Calculated properties

LiSbO<sub>3</sub> (R3c) by r²SCAN with spin-orbit coupling => VB-edge spin splitting Δ<sub>v</sub> from r2SCAN 1 meV, CBM spin splitting (r2SCAN) 0.000 meV, Rashba parameter at the conduction band minimum (r2SCAN) 0.01 eV Å, valley splitting energy at the top of the valence band with the r2SCAN meta-GGA 1 meV
PrZn2 (Imma) by PBEsol, quasi-harmonic to first order => direction-averaged linear CTE at 300 K from PBEsol 18.1 ×10⁻⁶ K⁻¹, mode-averaged Grüneisen parameter at 300 K calculated with the PBEsol functional 1.66, PBEsol thermal pressure coefficient at 300 K 3.28 MPa/K
PdNiTbP<sub>2</sub> (I-4m2) by PBEsol => average linear CTE at 300 K from full quasi-harmonic PBEsol calculations 14.6 ×10⁻⁶ K⁻¹, PBEsol thermal expansion mode cancellation ratio −α<sub>neg</sub>/α<sub>pos</sub> at 300 K 0.0 %
CoHfGe (Pnma) by r²SCAN => maximum atomic magnetic moment μ<sub>max</sub> 1.01 μB, saturation magnetisation μ_0M_s 0.24 T, abs((N_↑ − N_↓)/(N_↑ + N_↓)) at E<sub>F</sub> 18 %, magnetic energy difference ΔE = E<sub>other</sub> − E<sub>FM</sub> (lowest-energy other order) 9 meV per magnetic atom
GaAlF6 (Imma) by r²SCAN+rVV10 => density 2.96 g/cm³, cohesive energy 4.90 eV per atom
LiGeBr3 (R3c) by r²SCAN+rVV10 => volume per atom 28 A^3/atom
SnCrCu<sub>2</sub>S<sub>4</sub> (I-42m) by r²SCAN+rVV10 => density 4.44 g/cm³, E<sub>hull</sub> (compound itself excluded from the hull) 169 meV/atom, cohesive energy 3.95 eV per atom, total density of states (TDOS) at E<sub>F</sub> 0.07 per eV per atom
CeOs4As12 (Im-3), temperature: 300 by Boltzmann equation in PET-OMat, on a structure that the potential relaxed and DFT didn't => average κ<sub>L</sub> at 300 K (MLIP, BTE) 4.54 W m⁻¹ K⁻¹, phonon thermal conductivity in the direction of highest conductivity at 300 K from Boltzmann transport calculations with an ML potential 4.54 W m⁻¹ K⁻¹, lattice contribution to the thermal conductivity at 300 K, minimized over direction (Boltzmann equation, ML interatomic potential) 4.54 W m⁻¹ K⁻¹, κ<sub>L</sub> anisotropy (max/min) at 300 K from the phonon BTE with an ML potential 1.00, average lattice thermal conductivity without isotope scattering at 300 K from the Boltzmann transport equation with a machine-learned interatomic potential 4.55 W m⁻¹ K⁻¹, MLIP-BTE average phonon linewidth normalized by frequency at 300 K 1.0 %
TiAsTe (Immm) by rev-vdW-DF2 => formation energy from the elements -0.7 eV per atom
AlPS<sub>4</sub> (I-4) by LDA => TD-DFT optical penetration depth δ<sub>p</sub> at λ = 30.4 nm 316.1 nm, TD-DFT optical penetration depth δ<sub>p</sub> at λ = 58.4 nm 18.2 nm, TDDFT reflectance at 30.4 nm 0.25 %, TDDFT reflectance at 58.4 nm 10.4 %, absorption length ratio L<sub>abs</sub>(30.4 nm)/L<sub>abs</sub>(58.4 nm) 17.4
Sn<sub>3</sub>Cd<sub>3</sub>Lu<sub>2</sub> (R-3m) by r²SCAN+rVV10 => flat-surface absorptance averaged over the solar spectrum 27 %, LSPR quality factor −ε′/ε″ (λ = 633 nm) 0.66, reflectivity at 633 nm 73 %, visible light transmission (VLT) at 10 nm film thickness 18 %, polarization contrast in reflectance at 633 nm 4 points, mean imaginary relative permittivity ε″ due to interband transitions in the 800–2500 nm range 59.9
Zn<sub>3</sub>Lu (Pnma) by r²SCAN => current spin polarisation (positive for majority spin) 0.0 %, minimum plasma frequency over all directions 3.36 eV, maximum plasma frequency over all directions 4.83 eV, resistivity × mean free path (ρλ) 16.7 10⁻¹⁶ Ω m², ρλ along the best axis 12.6 10⁻¹⁶ Ω m², resistivity × electron MFP, worst axis 25.3 10⁻¹⁶ Ω m²
Cu<sub>2</sub>PbO<sub>2</sub> (C2/c) by HSE06 => theoretical energy gap 1.6 eV; vs observed: band gap 1.7 eV (powder, optical measurement)
AsTeBr (C2/m) by r²SCAN+rVV10 => volume per atom 29 A^3/atom
LiScS2 (P-3m1) by r²SCAN => volume per atom 18 A^3/atom
Mg3CuAl3Si2 (P3m1) by r²SCAN => density 2.70 g/cm³, E<sub>hull</sub> (compound itself excluded from the hull) 87 meV/atom, cohesive energy 3.32 eV per atom, total density of states (TDOS) at E<sub>F</sub> 0.20 per eV per atom
Zr2SiN (P63/mmc) by phonons alone in r²SCAN, at 300 K => r2SCAN electron mean free path at 300 K 4.2 nm
HgTl<sub>4</sub>I<sub>2</sub>Cl<sub>4</sub> (P4/mnc) by r²SCAN+rVV10 => density 6.95 g/cm³, cohesive energy 2.61 eV per atom
MoLi<sub>4</sub>O<sub>5</sub> (P-1), compare: structure by LDA => band gap calculated within the local density approximation 2.81 eV
Rb<sub>2</sub>SiF<sub>6</sub> (Fm-3m) by r²SCAN => density 3.50 g/cm³, E<sub>hull</sub> (compound itself excluded from the hull) -85 meV/atom, cohesive energy 4.69 eV per atom; vs observed: density 3.33 g/cm³
V<sub>2</sub>ZrO<sub>7</sub> (P2<sub>1</sub>/c) by r²SCAN => volume per atom 18 A^3/atom
Bi<sub>2</sub>PbO<sub>6</sub> (P-31m) by r²SCAN+rVV10 => net magnetization 0.0 μB per atom
SnAsBr (P-3m1), start: r²SCAN by GW (G0W0 from r²SCAN) => theoretical energy gap 1.8 eV
CsSiBr3 (R3m) by r²SCAN+rVV10 with independent particles and r²SCAN+rVV10's gap, where absorption reaches 1 per μm => optical absorption edge taken at α = 1 μm⁻¹ 1.18 eV